First-principles data

When CN3Ti8 (C222, no. 21) (+1.2% equibiaxial strain in (001)) is calculated with PET-MAD-S 1.6 (machine-learned potential), the E_strained − E_unstrained is 3.465 meV per atom and the average in-plane stress (tensile positive) is 3.629 GPa.

As measured, PbHfO3 (Pbam) has a volume of 14.12 Å³/atom (diffraction). When lead hafnate (R3m, no. 160) is calculated with MACE-MPA-0 (machine-learned potential), the mean atomic volume is 15 Å³ per atom.

When Hf (phase not stated) is measured, the bulk modulus is 109 GPa (298 K, isothermal). When hafnium (Fm-3m, no. 225) is calculated with r2SCAN, the B_0 is 104 GPa.

We ran PBE on ILiO6Pb2 (Fm-3m, no. 225) (+3% equibiaxial strain in (111)) and found that its mean atomic volume is 14 Å³ per atom.

We ran PBEsol on BiGaIn2O6 (R3, no. 146) (remark: doubtful) and found that its hole eff. mass (directional harmonic avg.) is 1.923 mₑ.

We ran LDA on Al5CuNi3Rh (P4mm, no. 99) (remark: doubtful: it includes the strain energy of another functional's geometry) and found that its ΔE_f is -0.7 eV per atom.

We ran PBE on GeSiTa (P3212, no. 153) (-1% equibiaxial strain in (11-20)) and found that its DOS within ~0.2 eV of E_F is 0.368 states/eV per atom, its E_strained − E_unstrained is 4.018 meV per atom and its average in-plane stress (tensile positive) is -4.309 GPa.

When NbPt2Te6 (C2/m) is calculated with SCAN (remark: doubtful: the average over energy may be far from the value at the Fermi level itself, and can even change the other way), the DOS within ~0.2 eV of E_F is 0.509 states/eV per atom.

We ran GFN1-xTB (tight binding) on CGeSi2 (P3m1, no. 156) (uniaxial [11-20] strain of +0.8%) and found that its DOS within ~0.2 eV of E_F is 0.065 states/eV per atom, its E_strained − E_unstrained is 0.474 meV per atom and its uniaxial stress (tension positive) is 1.230 GPa.

When WC-type niobium nitride is calculated with PBE, the DOS within ~0.2 eV of E_F is 0.113 states/eV per atom and the energy relative to the rock-salt phase is -173.9 meV per atom.

When Cl3K2Na (P-3m1, no. 164) is calculated with GW (G0W0 from PBE), the calculated minimum direct band gap is 7.858 eV.

We ran SevenNet-l3i5 (machine-learned potential) on CaHfO6PbZr (F-43m, no. 216) and found that its ΔE_f is -2.8 eV per atom.

We ran PBEsol+D3(BJ) on LiIn3 (Pm-3m) (remark: doubtful) and found that its average electron speed at the Fermi level is 12.52 10⁵ m/s.

When AuCuSn2 (P3m1, no. 156) (-2.4% equibiaxial strain in (0001)) is calculated with r2SCAN+D3(BJ), the DOS within ~0.4 eV of E_F is 0.314 states/eV per atom.

We ran PBE on SnGeSi2S8 (Imm2) and found that its ΔE_f is -0.1 eV per atom.

We ran PBE on LiPSe2 (Cc, no. 9) and found that its a-axis lattice constant is 12.33 Å, its b lattice parameter is 5.580 Å, its c is 5.533 Å, its calculated density is 3.691 g/cm³, its average distance from each atom to its closest neighbor is 2.399 Å and its β angle of the conventional unit cell is 112.2 °.

We ran r2SCAN on ZrMoN2 (P-3m1) (+2% uniaxial strain along [1-100]) and found that its DOS within ~0.2 eV of E_F is 0.331 states/eV per atom and its average electron speed at the Fermi level is 3.421 10⁵ m/s.

We ran PBE on I6K2Sn (P4/mnc, no. 128) and found that its calculated density is 4.015 g/cm³, its average distance from each atom to its closest neighbor is 3.108 Å, its a-axis lattice constant is 7.988 Å, its c is 12.42 Å and its average I-site bond length (first coordination sphere) is 2.915 Å.

When MoTe4W (C2/m, no. 12) (uniaxial [010] strain of -1%) is calculated with rVV10, the a-axis lattice constant is 29.21 Å, the b lattice parameter is 3.562 Å, the c is 6.248 Å, the calculated density is 8.266 g/cm³, the average distance from each atom to its closest neighbor is 2.762 Å and the minimum distance from Mo to its nearest neighbors is 2.760 Å.

We ran PBE on AgLi2Pd (Fm-3m, no. 225) and found that its DOS within ~0.2 eV of E_F is 0.276 states/eV per atom and its average electron speed at the Fermi level is 8.882 10⁵ m/s.

When GeHfO4 (Cmmm, no. 65) is calculated with SevenNet-l3i5 (machine-learned potential) (remark: without LO-TO splitting), the top zone-centre optical mode is 758 1/cm.

Experiment gives Li2CO3 (C2/c) a = 8.345, b = 4.975, c = 6.16 Å (4 K, neutron powder diffraction, on the paper's own axes) and a density of 2.111 g/cm³ (given as specific gravity). When zabuyelite (Li2CO3) (C2/c) is calculated with PBE, the a-axis lattice constant is 8.373 Å, the b lattice parameter is 5.016 Å, the c is 6.320 Å, the calculated density is 2.025 g/cm³, the average distance from each atom to its closest neighbor is 1.500 Å and the β angle of the conventional unit cell is 114.1 °.

We ran PBE on IrNiSi2Ti2 (P21/m, no. 11) (uniaxial [001] strain of +1.5%, laterally clamped) (remark: doubtful: the average over energy may be far from the value at the Fermi level itself, and can even change the other way) and found that its DOS within ~0.4 eV of E_F is 0.682 states/eV per atom.

We ran r2SCAN on Ge2LaSbTe5 (P3m1, no. 156) and found that its calculated bandgap is 0.6 eV.

We ran PBE on LaP3W (R-3c, no. 167) (remark: doubtful: it includes the strain energy of another functional's geometry) and found that its ΔE_f is -0.5 eV per atom.

We ran vdW-DF-cx on As2Cl2FeNb (P-6m2, no. 187) (+1% equibiaxial strain in (0001)) and found that its calculated bandgap is 0.0 eV.

Measurements on unstrained SiC (4H, P63mc) find a band gap of 3.26 eV (below 5 K). We ran GLLB-SC on 4H-silicon carbide (P63mc, no. 186) (+1% biaxial strain parallel to (0001), zero out-of-plane strain) and found that its calculated bandgap is 3.7 eV.

When Li3N (P6/mmm) (+1% biaxial strain in the (0001) plane) is calculated with PET-OMAD-S+D3(BJ) (machine-learned potential), the E_strained − E_unstrained is 0.959 meV per atom and the average in-plane stress (tensile positive) is 1.567 GPa.

When MoNbSe4 (Cm, no. 8) is calculated with rVV10, the ΔE_f is -0.7 eV per atom.

We ran PBE on LaO4PbSc (I4mm, no. 107) (uniaxial [001] strain of +3%, laterally clamped) and found that its calculated bandgap is 2.0 eV.

We ran r2SCAN on F4Mn3O2 (Pmn21, no. 31) and found that its net magnetic moment μ is 1.4 μB/atom.

We ran EAM (force field) on θ-Al2Cu (+3% biaxial strain parallel to (001), zero out-of-plane strain) and found that its E_strained − E_unstrained is 21.82 meV per atom and its average in-plane stress (tensile positive) is 7.392 GPa.